{"compound": "LaSH", "space_group": "P-6m2", "system": "at 12 GPa", "method": "LDA", "CBM effective mass [m_0]": 0.33}
{"compound": "SnPbCd2Br4I4", "space_group": "P-1", "system": "+2.25% biaxial strain in the (100) plane, other dimensions held", "method": "B3LYP", "theoretical minimum direct band gap [eV]": 3.592}
{"compound": "orthorhombic PbMn4Sr2Si3", "space_group": "No. 38", "method": "PBEsol", "crystal density [g/cm3]": 6.197, "average nearest-neighbor distance ⟨d_NN⟩ [Å]": 2.546, "lattice parameter along the a axis [Å]": 5.803, "length of lattice vector b [Å]": 5.746, "cell length c [Å]": 11.03, "Pb-site bond length averaged over the 4 nearest neighbours [Å]": 2.629}
{"compound": "orthorhombic VCa2O4", "space_group": "No. 55", "system": "(010)-layered antiferromagnetic order", "method": "PBEsol", "net magnetization [μB per atom]": 0.00}
{"compound": "C16H4Cl4N4", "space_group": "P-1", "system": "at 0.5 GPa", "method": "rVV10", "atomic volume [Å3/atom]": 12.0, "lab value": "C16H4Cl4N4 (P-1) at ambient pressure: volume = 12.89 Å³/atom (296 K, diffraction)"}
{"compound": "monoclinic Sn4AtI7", "space_group": "No. 8", "method": "rVV10", "atomic volume [Å3/atom]": 41.7}
{"compound": "hexagonal GaMn4C2As", "space_group": "No. 187", "system": "at a pressure of 3 GPa", "method": "LDA", "density of states within about 0.2 eV of the Fermi energy [states/eV per atom]": 0.663, "spin polarization near E_F [%]": -21.54, "largest atomic spin magnetic moment [μ_B]": 1.644}
{"compound": "TaFeIrNi", "space_group": "Pmmm", "method": "HSE06", "theoretical E_gap [eV]": 0.00}